tetragonal PrOs4Si2 [P42/mnm] was studied in DFT-PBE, where its modulus of rigidity (G) equals 97.7 GPa and its elastic modulus (E) equals 257 GPa.

Heusler YPd2Sn was studied in DFT-PBE, where its modulus of rigidity (G) equals 20 GPa and its elastic modulus (E) equals 56 GPa.

Experiment gives Ba2YNbO6 (Fm-3m) a Young's modulus of 217 GPa (nanoindentation). Within DFT-r2SCAN, double perovskite Ba2YNbO6 is found to have a modulus of rigidity (G) of 85 GPa and an elastic modulus (E) of 214 GPa.

orthorhombic Gd2ReB6 [Pmma] was studied in DFT-PBE, where its modulus of rigidity (G) equals 167.6 GPa and its elastic modulus (E) equals 391 GPa.

Within r2SCAN+U, monoclinic Ho2CoPa4O14 [C2/m] is found to have a modulus of rigidity (G) of 75 GPa and an elastic modulus (E) of 201 GPa.

Within DFT-PBE, Hf2PdCu [Amm2] is found to have a modulus of rigidity (G) of 32 GPa and an elastic modulus (E) of 90 GPa.

KCuO2 [Cmcm] was studied in r2SCAN+rVV10, where its modulus of rigidity (G) equals 20 GPa and its elastic modulus (E) equals 51 GPa.

Within DFT-r2SCAN, cubic HfNbCo2 [Fm-3m] is found to have a modulus of rigidity (G) of 67.7 GPa and an elastic modulus (E) of 180 GPa.

Within r2SCAN+U, trigonal FeAs2O6 [P-31m] is found to have a modulus of rigidity (G) of 75 GPa and an elastic modulus (E) of 196 GPa.

tetragonal BaCdGeS4 [I-4] was studied in DFT-r2SCAN, where its modulus of rigidity (G) equals 17 GPa and its elastic modulus (E) equals 44 GPa.

orthorhombic TaW2ReB4 [Pmm2] was studied in DFT-r2SCAN, where its modulus of rigidity (G) equals 167 GPa and its elastic modulus (E) equals 431 GPa.

Within DFT-r2SCAN, tetragonal Ti3Re4Ni2 [I4/mmm] is found to have a modulus of rigidity (G) of 115 GPa and an elastic modulus (E) of 300 GPa.

Within DFT-PBE, tetragonal Mg2In4GaSn [P4/mmm] is found to have a modulus of rigidity (G) of 8 GPa and an elastic modulus (E) of 21 GPa.

Within DFT-PBE, NdNi2As2 [P4/nmm] is found to have a modulus of rigidity (G) of 53 GPa and an elastic modulus (E) of 138 GPa.

Within DFT-r2SCAN, tetragonal NaLiReAl [P4/nmm] (treated as non-magnetic) is found to have a modulus of rigidity (G) of 26 GPa and an elastic modulus (E) of 64 GPa.

cubic GdAu2Sn [Fm-3m] was studied in DFT-r2SCAN, where its modulus of rigidity (G) equals 17 GPa and its elastic modulus (E) equals 48 GPa.